First-principles data

At the rVV10 level, the point defect Vac(S)^0 (6-fold site) in Zr5P2S4 in R-3m (supercell of 33 atoms) shows a N(E) within ~0.4 eV of E_F of 0.485 states/eV per atom.
At the N12 level, the Ta-V-Pt-Ni compound TaVPt4Ni2 in C222 shows a net spin moment of 0.05 μ_B/atom.
At the LDA level, the (110) surface of VCo2Ga in Fm-3m (6.0 Å film) (remark: doubtful: it includes the strain energy of another functional's geometry) shows a specific surface energy of 2.58 J/m^2.
According to HSEsol+SOC, ordered Ba0.5Ca0.5AgZn(11-20) surface in P-3m1 (t_film = 7.0 Å) (remark: doubtful: it includes the strain energy of another functional's geometry) has a specific surface energy of 0.75 J/m^2.
At the HSE06 level, the (101) facet of Ti-Rh-Pt compound Ti3RhPt2 in P4/mmm (t_film = 10.9 Å) shows a N(E) within ~0.2 eV of E_F of 0.529 states/eV per atom.
At the HSE06 level, the point defect F(N) (next to 2 Nb, 1 Ti and 3 W) in TiNbW2N4 (titanium niobium tungsten nitride) in Amm2 (1 out of 12) shows a N(E) within ~0.4 eV of E_F of 0.192 states/eV per atom.
At the HISS level, SrCa5Sn10 in Amm2 shows a N(E) within ~0.4 eV of E_F of 0.315 states/eV per atom and an excess enthalpy over a mechanical mixture of Cmcm Sr3Sn5 and Cmcm Ca3Sn5 of 9.738 meV/atom.
According to v2-sregTM, rock-salt InTe has a N(E) within ~0.4 eV of E_F of 0.452 states/eV per atom.
At the HLE16 level, BaCrSn2F8 (barium chromium tin fluoride) in P-1 shows a largest local magnetic moment (spin contribution) of 3.876 Bohr magnetons.
At the r2SCAN level, the point defect Pt(Ca) in infinite-layer CuCaO2 (1 out of 8) shows a ΔE_sub of 7.74 eV.
According to SOGGA11, a neutral Hf interstitial in Hf3TaSe8 in P-3m1 (36-atom cell, from the pure elements) (remark: doubtful: it includes the strain energy of another functional's geometry) has a formation energy E_f of -1.45 eV.
At the HSE06 level, the point defect Al(Si) in ordered MgSn0.5Si0.5N2 in I-4 (-1.5% biaxial strain in the (001) plane, 1/4 doping) (remark: doubtful: it includes the strain energy of another functional's geometry) shows a ΔE_sub of 2.77 eV.
At the optB88-vdW level, the point defect In(Si) in LaZnSi (lanthanum zinc silicide) in P6_3/mmc (1 out of 12) (remark: doubtful: it includes the strain energy of another functional's geometry) shows a ΔE_sub of 0.91 eV.
At the r2SCAN level, the (100) facet of Co-Cu-Al compound CoCuAl in P2_1/m (t_film = 11.5 Å) shows a nearest-neighbor distance averaged over all atoms of 2.458 angstrom, a slab thickness d between the centres of the outermost atoms of 10.46 angstrom and a smallest interatomic separation of 2.417 angstrom.
At the r2SCAN level, In2GaBNP3 in P1 shows an average electron effective mass of 0.16 m0.
When CdSiAs2 (I-42d) is measured, the band gap is 1.55 eV. At the HSE06 level, chalcopyrite CdSiAs2 in I-42d shows a calculated maximum gap around the Fermi energy of 1.429 eV and a calculated electronic gap between occupied and empty levels of 1.429 eV.
At the PBEsol level, the (100) facet of Zr-Au compound ZrAu3 in Pmmn (t_film = 12.0 Å) shows a specific surface energy of 1.49 J/m^2.
At the HSE06 level, the (100) surface of Ni3Sn in I4/mmm (7.5 Å film) shows an E_vac − E_F of 4.58 eV.
According to r2SCAN+SOC, the In-Sn-Bi compound In10Sn4Bi in I4/m (remark: doubtful: it includes the strain energy of another functional's geometry) has an E_form of 0.07 eV per atom.
According to r2SCAN+D3(BJ)-ATM+SOC, the point defect Au(Pd) (site 2 of 3) in Lu-Pd compound Lu3Pd4 in R-3 (1 out of 16) (remark: doubtful: it includes the strain energy of another functional's geometry) has a ΔE_sub of 0.22 eV.
According to HISS, VLaOSe2 in C2/m has a largest local magnetic moment (spin contribution) of 1.960 Bohr magnetons.
According to HSEsol, the (100) surface of InAlS2 in C2 (10.0 Å film) (remark: doubtful: it includes the strain energy of another functional's geometry) has a specific surface energy of 0.10 J/m^2.
At the LDA level, AgCu2GaS4 (silver copper gallium sulfide) in Fmm2 shows a N(E) within ~0.4 eV of E_F of 0.582 states/eV per atom.
According to r2SCAN, the (11-20) surface of HfZrC in P3m1 (6.5 Å film) has a nearest-neighbor distance averaged over all atoms of 2.175 angstrom, a slab thickness d between the centres of the outermost atoms of 4.885 angstrom and a smallest interatomic separation of 2.116 angstrom.
At the PBEsol level, the point defect Cd(Pd) (site 2 of 2) in NaPd3Ge2 (sodium palladium germanide) in Imma (1 out of 18) shows a ΔE_sub of 1.64 eV.
According to r2SCAN-L, the point defect Re(Ru) in Ba3Ru2NiO9 (barium ruthenium nickel oxide) in P-3m1 (1 out of 4) (remark: not the ground state) has a net μ_spin per cell of 11 Bohr magnetons and a largest local magnetic moment (spin contribution) of 1.801 Bohr magnetons.
According to PBEsol, the (110) facet of TaVWSi6 (tantalum vanadium tungsten silicide) in Fmm2 (t_film = 7.9 Å) has an E_vac − E_F of 4.80 eV.
At the r2SCAN+SOC level, Sn substituting for Ca in Ca2CuO3 in Immm (1 in 10) shows a N(E) within ~0.4 eV of E_F of 0.149 states/eV per atom.
At the SevenNet-l3i5 (machine-learned potential) level, Fe3CoNi2Ge3 (iron cobalt nickel germanide) in Amm2 shows a G_Hill of 39.42 GPa, a polycrystalline Young's modulus (Hill) of 106.9 GPa, a largest normal-mode wavenumber at the simulation cell's Brillouin-zone center of 291.5 cm-1, a Hill-averaged Poisson ratio of 0.356, a longitudinal sound speed in the polycrystalline material of 4.610 km/s and a polycrystalline transverse sound velocity of 2.180 km/s.
According to r2SCAN, the point defect Nb(Hf) in Hf-Ir-Cu compound HfIrCu4 in F-43m (1 out of 4) has a unit-cell edge length a of 6.773 angstrom, a ⟨d_NN⟩ (dopant site, 16-fold coordination) of 2.821 angstrom and a change in average atomic volume of -0.851 %.
According to r2SCAN, the point defect Vac(Pd)^0 in PdRh2Se4 (palladium rhodium selenide) in I4_1/amd (supercell of 28 atoms) has a N(E) within ~0.4 eV of E_F of 0.541 states/eV per atom.
According to revTPSS, the point defect In(Ta) in Ta2O5 (tantalum oxide) in Cmmm (1 out of 12) (remark: doubtful: it includes the strain energy of another functional's geometry) has a ΔE_sub of 8.10 eV.